According to HSE06, a neutral H interstitial in K2RuBr6 in C2/m (36-atom cell, from the pure elements) (remark: doubtful: it includes the strain energy of another functional's geometry) has a formation energy of 0.1 eV.

According to rev-vdW-DF2, a sheet of epsilon-InSe in P-6m2, #187 (1 layer) has an electron affinity of 4.7 eV. Experimentally, InSe (layered, R3m) has an electron affinity of 4.45 eV (few layers).

According to r²SCAN, the point defect S_Te (site 2 of 5) in TiPt4Se5Te5 in P3m1, #156 (1 in 15) has a density of states within about 0.4 eV of the Fermi level of 0.365 states/eV per atom, a spin polarisation near the Fermi level of 8.91 %, a net spin moment of the cell of 0.375 μB and a largest spin moment on one atom of 0.150 μB.

According to rev-vdW-DF2, the point defect V_Ti^{×} (site 1 of 2) in Ti4AlC2S in P-6m2, #187 (32-atom cell) has a density of states within about 0.4 eV of the Fermi level of 0.399 states/eV per atom.

At the r²SCAN level, TiMn3Ir2Al2 in P-4m2 (remark: doubtful) shows a density of states within about 0.4 eV of the Fermi level of 0.725 states/eV per atom, a spin polarisation near the Fermi level of -49.20 % and a largest spin moment on one atom of 3.470 μB.

At the r²SCAN level, the (110) CaInN surface in P4/nmm, #129 (10.2 Å film) shows a theoretical band gap of 0.0 eV.

According to HSE06, USeTe in Pnma, #62 has a density of states within about 0.4 eV of the Fermi level of 0.114 states/eV per atom, a spin polarisation near the Fermi level of 53.14 % and a largest spin moment on one atom of 1.970 μB.

At the PBEsol level, the point defect C_P in Al2PBi in I-42d, #122 (1 in 8) shows a substitution energy of 2.0 eV.

At the PBEsol level, the (001) surface of Ti4O5 in I4/m (6.2 Å film) shows a surface energy of 1.2 J/m².

At the r²SCAN level, Mn2Fe3Co2 in C2/m, #12 shows a lattice constant a of 16.96 Å, a lattice constant b of 4.039 Å, a lattice constant c of 2.530 Å, a density of 7.647 g/cm³, a mean distance to the nearest neighbour of 2.451 Å and a β of the conventional cell of 97.80 °.

According to WC, the point defect Re_Al (4-fold site) in theta-Al2O3 (1 in 12) (remark: doubtful) has a theoretical widest gap near the Fermi level of 2.142 eV. Experimentally, undoped Al2O3 (θ, C2/m) has a band gap of 7.4 eV.

At the PBEsol+DMFT level, the point defect Ti_V in VTe2 in P-3m1, #164 (1 in 9) shows a largest lasting moment of a d shell in the paramagnet of 1.274 μB and a largest instantaneous moment of a d shell of 2.214 μB.

At the r²SCAN level, the point defect O_i^{×} in Mn5Co6Si in Immm, #71 (24-atom cell, from the pure elements) shows a formation energy of 0.2 eV.

At the PBEsol level, AlBN2 in R3m, #160 shows a theoretical band gap of 3.0 eV.

At the HSEsol level, the (110) Ni3Sn2Sb surface in Cmcm, #63 (11.8 Å film) shows a theoretical band gap of 0.0 eV.

At the PBEsol level, the (001) Ca3In3Sn2 surface in Cmcm, #63 (16.3 Å film) shows a surface energy of 0.6 J/m².